DFT-PBEsol predicts that Al1 As2 In5 Sb4 in Cm has a bulk modulus K of 48 GPa. revPBE+D3(BJ) gives Ga1 In1 N2 in P-4m2 (remark: without LO-TO splitting) an ω$_{max}$(Γ) of 611 cm-1. DFT (r2SCAN) gives Ge2 Nb1 O6 Zr1 in Amm2 an electronic DOS in a window of about ±0.2 eV centered on the Fermi energy of 0.346 states/eV per atom. DFT-PBE predicts that Ge1 Ni1 Pd1 Si1 in Pmn2$_1$ (+4.5% biaxial strain in the (001) plane) has a calculated electronic band gap of 0.0 eV. DFT-PBE gives Nb1 Ru2 Ta1 in P4/mmm a θ$_D$ from elastic constants of 345.6 K. rigid-ion Morse (force field) predicts that cubic BaZrO3 in Pm-3m (+1.5% shear strain between [001] and [110]) has a ΔE vs. the undeformed cell of 0.859 meV atom⁻¹ and a shear stress of 1.242 GPa. As measured, Mg1 O4 W1 (wolframite, P2/c) has a highest zone-centre phonon of 916.8 cm⁻¹ (single crystal, Raman scattering). SevenNet-0 (machine-learned potential) gives Mg1 O4 W1 in Cmcm (remark: without LO-TO splitting) an ω$_{max}$(Γ) of 922 cm-1. DFT-PBEsol predicts that Ca3 La3 Sn2 in Pmmm (-3% biaxial strain in the (001) plane) has an electronic DOS in a window of about ±0.2 eV centered on the Fermi energy of 0.996 states/eV per atom, a ΔE vs. the undeformed cell of 16.51 meV atom⁻¹ and a direction-averaged in-plane stress σ$_{ip}$ (positive for tension) of -2.881 GPa. DFT (r2SCAN) gives O8 Si1 Ti2 W1 in Pm a volume of 10 Å3/atom. DFT-PBEsol predicts that Ge1 In1 P1 in P6$_3$/mmc has a mass per unit volume of 5.795 g/cm^3, a mean nearest-neighbor separation of 2.733 angstrom, an a-axis length of 4.370 angstrom, a cell parameter along the c axis of 7.568 angstrom and an average distance from the P site to its 3 nearest neighbors of 2.523 angstrom. DFT (LDA) predicts that a sheet of CdI2 has a VBM depth below vacuum of 6.4 eV. HSEsol gives SnHfS3 in Pnma (-3% uniaxial strain along [010], other dimensions held) a calculated smallest valence-to-conduction band gap at the same k-point of 1.313 eV.